DFT results

crystal  space group  case  theory  volume [Å³ per atom]  measured
BeMg4S4Te  R3m  -  PET-OMAD-S (machine-learned potential)  22.6  -
Ta2W2Nb  I4mm  -  LDA  16.4  -
AlAsGaSb  Pmm2  at 3 gigapascals  PBEsol  24.7  -
In2Te5 (diindium pentatelluride)  I4/m  -1.5% equibiaxial strain in (001)  PET-OMAD-S (machine-learned potential)  32.4  unstrained In2Te5 (C2/c): volume 35.19 Å³/atom (diffraction)